Simulation summary

| Compound | Space group | Functional | Remark | Enthalpy of formation [eV/atom] | expt. |
|---|---|---|---|---|---|
| L21 Ni2MnIn | - | DFT (PBEsol) | - | -0.09 | formation enthalpy -97.99 kJ/mol (298 K, direct reaction calorimetry) |
| Br1 O2 Sb1 | P4/mmm, tetragonal | DFT (PBEsol) | doubtful: it includes the strain energy of another functional's geometry | -0.81 | - |
| Bi3 Sb1 Se1 Te5 | Cm, monoclinic | PBE+D3 | doubtful: it includes the strain energy of another functional's geometry | -0.23 | - |
| O4 V1 W1 | P2_1/c, monoclinic | DFT-LDA | doubtful: it includes the strain energy of another functional's geometry | -2.48 | - |
| H1 In1 O2 | Pnnm, orthorhombic | SevenNet-l3i5 (machine-learned potential) | - | -1.38 | - |
| Ga4O | P-43m | rev-vdW-DF2 | - | -0.34 | - |
| Bi1 O3 Ti1 | R3m, rhombohedral | DFT-LDA | - | -2.45 | - |
| Co1 Pd3 Si8 | Pmmm, orthorhombic | RPBE | doubtful: it includes the strain energy of another functional's geometry | -0.20 | - |
| B7 In1 N8 | Cm, monoclinic | PET-MAD-S 1.6+D3(BJ) (machine-learned potential) | - | -1.00 | - |
| Ca1 Se6 Sn2 Sr1 | Imm2, orthorhombic | PET-MAD-S 1.6 (machine-learned potential) | - | -1.01 | - |
| W2NbC3 | P-3m1 | DFT (PBE) | - | -0.07 | - |
| titania | P3_221, trigonal | r2SCAN meta-GGA | doubtful: it includes the strain energy of another functional's geometry | -3.22 | TiO2 (phase not stated): formation enthalpy -939.7 kJ/mol (298.15 K) |
| Si2 Ta1 Ti1 | Cmmm, orthorhombic | DFT (PBE) | - | -0.37 | - |
| hexagonal GST-147 | P-3m1, trigonal | rev-vdW-DF2 | - | -0.12 | formation enthalpy -135.32 kJ/mol, or -0.11687 eV/atom (layered tetradymite-like, 298 K, silver-saturated, extrapolated from 455-505 K, EMF of galvanic cells) |
| HfZr3CN3 | R3m | PET-OMat-S (machine-learned potential) | - | -1.62 | - |
| Al4 Fe8 Y1 | I4/mmm, tetragonal | DFT (PBE) | - | -0.23 | - |
| Al5 Ga1 P3 Sb3 | Cm, monoclinic | PET-OMat-S (machine-learned potential) | - | -0.28 | - |
| Mo1 Nb3 S8 | P-6m2, hexagonal | DFT-LDA | doubtful: it includes the strain energy of another functional's geometry | -1.18 | - |
| Cl1 P1 W4 | P4mm, tetragonal | rev-vdW-DF2 | - | 0.05 | - |
| Ir1 Mo1 Ni5 W1 | Amm2, orthorhombic | r2SCAN meta-GGA | - | -0.08 | - |
| Si7Ge4Sn3 | Cm | MS2 | doubtful: it includes the strain energy of another functional's geometry | 0.11 | - |
| C1 Ge2 Si2 Sn1 | I-4m2, tetragonal | DFT-LDA | doubtful: it includes the strain energy of another functional's geometry | 0.41 | - |
| Cu1 S1 Se1 Tl1 | Pmm2, orthorhombic | PET-MAD-S 1.6 (machine-learned potential) | - | -0.32 | - |
| Ni1 Sn8 Y4 | Pmm2, orthorhombic | DFT (PBE) | - | -0.58 | - |